formula	symmetry	case	experimental value	functional	remark	result
SnGe2As3	Cm	-	-	MACE-MPA-0+D3(BJ) (machine-learned potential)	-	E_f -0.01 eV atom⁻¹
CdAl4As4S	R3m	+1% (10-10) biaxial strain	-	r2SCAN0	-	calculated Eg^dir 3.161 eV
cubic perovskite BaMoO3	Pm-3m	-0.5% uniaxial strain along [001]	-	PBEsol	-	cell volume per atom 12.9 Å³/atom
Sr3CaO4	Cmmm	-	-	PBEsol	-	ε∞ (isotropic average) 3.879; isotropically averaged refractive index n(λ → ∞) 1.970
Ca-Zr-Ir compound CaZrIr2	P4/mmm	-	-	PBEsol	-	second-order elastic constant C44 61.38 GPa; unscreened plasma energy averaged over polarisation directions 5.189 eV; free-carrier plasma energy in the ab plane 4.888 eV; c-axis Drude plasma frequency 5.744 eV; bulk resistivity × MFP, directional mean 14.49 10⁻¹⁶ Ω m²; ab-plane ρ × λ 16.92 10⁻¹⁶ Ω m²
Ba2AuAs (barium gold arsenide)	Fm-3m	-	-	RPA@r2SCAN	-	E_f -1.10 eV atom⁻¹
HfZrTiTe3S3	P1	-	-	HSE06+D3(BJ)	-	cell volume per atom 24.3 Å³/atom
K2PtS2 (potassium platinum sulfide)	Cmc21	external pressure of 2 GPa	-	r2SCAN	-	calculated bandgap energy 1.57 eV
Y-Ni-Cu compound YNi2Cu4	I4/mmm	-	-	r2SCAN+rVV10	-	calculated bandgap energy 0.00 eV
MgHgZn2Se4 (magnesium mercury zinc selenide)	P-4m2	-1.5% (001) biaxial strain	-	HSE06	-	cell volume per atom 25.2 Å³/atom
Y2Cu6B	Fm-3m	-	-	PBEsol	-	E_f 0.02 eV atom⁻¹
B19 TiAu martensite	-	-2% (100) biaxial strain	unstrained TiAu (Pm-3m): volume 17.23 Å³/atom (diffraction)	EAM (force field)	-	cell volume per atom 17.5 Å³/atom
Rb-Cs-Au-Bi compound RbCsAuBi	Ama2	-	-	HSE06	-	calculated Eg^dir 1.274 eV; VRH shear modulus G 4.68 GPa; Young's modulus E in the Hill approximation 12.50 GPa; Poisson's ratio (Hill) 0.336; aggregate compressional wave velocity VP 1.772 km/s; transverse wave speed cT in a polycrystalline solid 0.881 km/s
In3GaN4 (indium gallium nitride)	R-3m	-	-	HISS	-	calculated bandgap energy 2.44 eV
La-Y-Al compound LaY2Al9	R-3m	-	-	PBEsol	-	second-order elastic constant C33 151.5 GPa; second-order elastic constant C44 41.52 GPa; Poisson's ratio (Hill) 0.267; aggregate compressional wave velocity VP 5.952 km/s; transverse wave speed cT in a polycrystalline solid 3.357 km/s; Debye temperature (elastic) 412.0 K
NbS2IBr	P-1	-	-	rVV10	doubtful	directional harmonic mean hole mass ⟨1/mh*⟩⁻¹ 1.775 m_0
α-ZrSi	Pnma	-	-	LAK	-	electronic density of states near the Fermi level (within about 0.2 eV) 0.225 states/eV per atom
Cd2Al	Cmmm	-	-	r2SCAN	-	electronic density of states near the Fermi level (within about 0.2 eV) 0.309 states/eV per atom
TaNb2C2 (tantalum niobium carbide)	Immm	lattice fixed to that of ZrNb2C2	-	HSE06	-	electronic density of states near the Fermi level (within about 0.2 eV) 0.367 states/eV per atom
W-Mo-Pt compound W2MoPt	Pmmm	-	-	PBEsol	-	lowest q = 0 optical phonon frequency ν_opt (minus sign if imaginary) 36.89 cm⁻¹
MgLiCuSnS4	I-4	(001) in-plane biaxial strain of +3%, no out-of-plane cell relaxation	-	HSE06	without LO-TO splitting	highest optical phonon frequency at Γ 332 cm⁻¹
In2SiGeO7	P21	-	-	r2SCAN	-	effective mass of electrons 0.32 m_0
AgCuTl2S4 (silver copper thallium sulfide)	I-4	-	-	r2SCAN	without LO-TO splitting	highest optical phonon frequency at Γ 279 cm⁻¹
In3As2S	P-3m1	-	-	r2SCAN	-	second-order elastic constant C33 121.4 GPa; second-order elastic constant C44 37.27 GPa; Poisson's ratio (Hill) 0.276; aggregate compressional wave velocity VP 4.352 km/s; transverse wave speed cT in a polycrystalline solid 2.420 km/s; Debye temperature (elastic) 283.9 K